DFT results

formula & symmetry & system & experiment & functional & result \\
\hline
HfW$_{2}$O$_{8}$ & P$\bar{3}$m1 & - & - & HISS & theoretical minimum direct band gap 6.141 eV \\
ordered Mg$_{0.2}$Cd$_{0.8}$Te & I$\bar{4}$m2 & -2% biaxial strain in the (001) plane & - & r2SCANh & theoretical minimum direct band gap 1.964 eV; energy relative to the unstrained structure 3.690 meV/atom; mean in-plane stress σ$_{∥}$ (positive = tensile) -0.864 GPa \\
ordered Sc$_{0.25}$Ga$_{0.25}$Al$_{0.5}$N & P2/m & - & - & PBEsol & theoretical minimum direct band gap 1.767 eV \\
Ga$_{2}$Al$_{2}$BP$_{5}$ & R3m & - & - & r2SCAN+rVV10 & theoretical minimum direct band gap 1.097 eV \\
SnSi$_{5}$ & I$\bar{4}$m2 & on the lattice of GeSi5 & - & GW (G0W0 from HSE06) & theoretical minimum direct band gap 0.798 eV \\
ordered Zn$_{0.5}$Cd$_{0.5}$Ga$_{2}$O$_{4}$ & C2/m & +2.4% shear strain between [001] and [010] & - & r2SCAN+D3(BJ)-ATM & theoretical minimum direct band gap 1.615 eV \\
ordered TiNiGe$_{0.5}$Si$_{0.5}$ & R3m & - & - & HSE06 & theoretical minimum direct band gap 1.517 eV \\
SnGeTiO$_{6}$ & P312 & on the lattice of SnGeSiO6 & - & revPBE0 & theoretical minimum direct band gap 5.752 eV \\
LiSrTlCl6 & P312 & - & - & HSE06 & theoretical minimum direct band gap 3.148 eV \\
Sn$_{3}$NO$_{4}$F$_{3}$ & R3 & at 10 GPa & - & vdW-DF3-opt2 & theoretical minimum direct band gap 1.291 eV \\
arsenopyrite-type FeAsSe & - & - & band gap = 0.6 eV (Arrhenius slope of resistivity) & r2SCAN & theoretical minimum direct band gap 0.752 eV \\
Cd$_{5}$MgS$_{4}$Se$_{2}$ & Pmm2 & - & - & RS-DDH & theoretical minimum direct band gap 2.425 eV \\
ordered Rb$_{0.5}$Na$_{0.5}$InBr$_{2}$ & P2/m & on the lattice of KNaIn2Br4 & - & r2SCAN & theoretical minimum direct band gap 2.511 eV \\
CoAsS & Pmn21 & - & - & HSE12s & theoretical minimum direct band gap 2.046 eV \\
ordered Ge$_{0.25}$Si$_{0.75}$ & R3m & +1.6% biaxial strain in the (0001) plane & - & LDA & theoretical minimum direct band gap 0.699 eV \\
CdZn3S4 & Amm2 & on the lattice of MgZn3S4 & Cd0.25Zn0.75S (alloy, P63mc): band gap = 3.2 eV (film, optical absorption) & HSE06 & theoretical minimum direct band gap 2.970 eV \\
ordered Hg$_{0.8}$Cd$_{0.2}$S & I$\bar{4}$m2 & - & - & TASK & theoretical minimum direct band gap 0.685 eV \\
ScAlTa$_{2}$O$_{8}$ & Cmmm & - & - & evGW@r2SCAN & theoretical minimum direct band gap 4.867 eV \\
tetragonal BaPbO3 & I4/mcm & -1% biaxial strain in the (100) plane & - & HSE06 & theoretical minimum direct band gap 0.380 eV \\
Ba$_{3}$Al$_{3}$Ge$_{2}$SbO$_{14}$ & P321 & - & - & HSE06 & theoretical minimum direct band gap 5.524 eV \\
ZrSSe & P6$_{3}$mc & - & - & PBEsol & theoretical minimum direct band gap 1.184 eV \\
TlSrFCl2 & P21/m & - & - & HSE06 & theoretical minimum direct band gap 5.310 eV \\
Al$_{3}$P$_{2}$Sb & I$\bar{4}$m2 & +1% biaxial strain in the (001) plane & - & HSE06 & theoretical minimum direct band gap 1.889 eV \\
schiavinatoite (BNbO$_{4}$) & - & - & - & HSE06 & theoretical minimum direct band gap 4.268 eV \\
Fr$_{2}$NaGaF$_{6}$ & Fm$\bar{3}$m & on the lattice of Fr2NaInF6 & - & RS-DDH+SOC & theoretical minimum direct band gap 9.402 eV \\
PdTeO$_{3}$ & P2$_{1}$/m & +1% biaxial strain in the (001) plane, other dimensions held & - & LDA & theoretical minimum direct band gap 0.812 eV \\
ordered Mg$_{0.5}$Zn$_{0.5}$S$_{0.5}$Se$_{0.5}$ & Pmm2 & +2% biaxial strain in the (001) plane, other dimensions held & - & AM05 & theoretical minimum direct band gap 1.935 eV \\
ordered Ga$_{0.2}$Al$_{0.8}$P$_{0.2}$Sb$_{0.8}$ & R3m & - & - & HSEsol & theoretical minimum direct band gap 0.752 eV \\
RbK₂H₂F & I4/mmm & - & - & LDA & theoretical minimum direct band gap 3.495 eV \\
ordered Mg$_{0.5}$Cd$_{0.5}$O & R$\bar{3}$m & +1.6% biaxial strain in the (0001) plane & - & mTASK & theoretical minimum direct band gap 3.406 eV \\
ZnGeAs$_{2}$ & Pna2$_{1}$ & - & ZnGeAs2 (I-42d): band gap = 1.15 eV & revPBE0 & theoretical minimum direct band gap 1.783 eV \\
Nb$_{2}$O$_{5}$ & C2/m & +0.8% uniaxial strain along [100] & unstrained Nb2O5 (orthorhombic T-phase, Pbam): band gap = 3.42 eV (powder, UV-vis spectroscopy) & HSE06 & theoretical minimum direct band gap 4.150 eV \\